Computed values

tetragonal copper aluminum chromium sulfide (CuAlCr₄S₈) (space group No. 119) by PBE -> largest single-site spin moment (m_max) 2.899 Bohr magnetons [expt.: CuAlCr4S8 (orthorhombic distorted breathing pyrochlore, Imm2): ordered moment 2.2 μB (for Cr, 2 K, powder neutron diffraction)]
cubic cesium manganese fluoride (Cs₂MnF₆) (space group No. 225) by HSE06 -> largest single-site spin moment (m_max) 2.879 Bohr magnetons
L12 Fe₃Ge (1 1 1), 6.2 Å slab by PBEsol -> largest single-site spin moment (m_max) 2.312 Bohr magnetons
V₂Cl₃Br₃, two-dimensional (2D) nanosheet by LDA+U -> largest single-site spin moment (m_max) 2.034 Bohr magnetons
orthorhombic Al₄PAs₃ (space group No. 25), neutral Al antisite on the P site, -2.4% biaxial strain in the (001) plane, 32-atom supercell by HSE06 -> largest single-site spin moment (m_max) 0.000 Bohr magnetons
rhombohedral rubidium gold oxide (Rb₃AuO₂) (space group No. 167), neutral Rb vacancy, 24-atom simulation cell by PBE -> largest single-site spin moment (m_max) 0.082 Bohr magnetons
monoclinic GeSi₆ (space group No. 8), neutral Si vacancy (site 1 of 12), 42-atom simulation cell by LDA -> largest single-site spin moment (m_max) 0.001 Bohr magnetons
monoclinic manganese tin oxide (MnSnO₄) (space group No. 10) by PBEsol -> largest single-site spin moment (m_max) 2.431 Bohr magnetons
MgCdGa4O8 (space group F-43m), neutral Ga vacancy, 28-atom cell by PBE+D3(BJ) -> largest single-site spin moment (m_max) 0.519 Bohr magnetons
rutile CrO₂ (0 0 1) (space group No. 136), 4.4 Å slab by PBE (remark: doubtful) -> largest single-site spin moment (m_max) 3.381 Bohr magnetons
O3-type NaCrS2 (space group R-3m) by r2SCAN -> largest single-site spin moment (m_max) 3.039 Bohr magnetons [expt.: ordered moment 3 μB (O3-type layered, rhombohedral, for Cr, quoted experimental value)]
monoclinic cadmium manganese chloride (CdMnCl₄) (space group No. 10), two-dimensional (2D) nanosheet, number of layers: 2 by PBE+U -> largest single-site spin moment (m_max) 4.643 Bohr magnetons
VGeO4 (space group Cmmm), (100) surface, 6.3 Å film by PBEsol -> largest single-site spin moment (m_max) 0.700 Bohr magnetons
tetragonal cesium erbium selenide (CsErSe₄) (space group No. 125) by HSEsol (remark: not the ground state) -> largest single-site spin moment (m_max) 2.996 Bohr magnetons
tetragonal tungsten molybdenum oxide (WMoO₆) (space group No. 103), neutral W vacancy, 32-atom simulation cell by PBEsol (remark: doubtful) -> largest single-site spin moment (m_max) 0.998 Bohr magnetons
bct C (space group No. 139), neutral interstitial F, 32-atom simulation cell by r2SCAN -> largest single-site spin moment (m_max) 0.151 Bohr magnetons
MoOS (space group F-43m), (110) surface, 5.9 Å film by HSE06 -> largest single-site spin moment (m_max) 2.144 Bohr magnetons
monoclinic Zn₃S₂Se (space group No. 8), neutral Zn vacancy (site 1 of 6), 36-atom simulation cell by LDA -> largest single-site spin moment (m_max) 0.010 Bohr magnetons
triclinic manganese bismuth selenide (MnBi₂Se₄) (space group No. 2) by PBEsol (remark: not the ground state) -> largest single-site spin moment (m_max) 4.137 Bohr magnetons [expt.: MnBi2Se4 (C2/m): ordered moment 3.45 μB (single crystal, for Mn, 4.2 K, single-crystal neutron diffraction)]
monoclinic vanadium niobium selenide (VNbSe₄) (space group No. 10), two-dimensional (2D) nanosheet, number of layers: 2 by PBE+D3(BJ) -> largest single-site spin moment (m_max) 0.959 Bohr magnetons
Pt₄SSe₇, Sb replacing Pt (site 1 of 3) in a sheet, 1-in-8 replacement by r²SCAN+rVV10 -> largest single-site spin moment (m_max) 0.091 Bohr magnetons
rutile MnF2 (space group P42/mnm) by r²SCAN+rVV10 -> largest single-site spin moment (m_max) 4.199 Bohr magnetons [expt.: ordered moment 5 μB (rutile, for Mn)]
cobalt selenide (Co₃Se₄), film with its surfaces parallel to the (001) planes, ≈11-Å-thick layer by r2SCAN (remark: doubtful) -> largest single-site spin moment (m_max) 1.334 Bohr magnetons
hexagonal vanadium selenide (VSe) (space group No. 194), (112̄0) surface plane, 3.6 Å slab by HSE03 (remark: not the ground state) -> largest single-site spin moment (m_max) 2.721 Bohr magnetons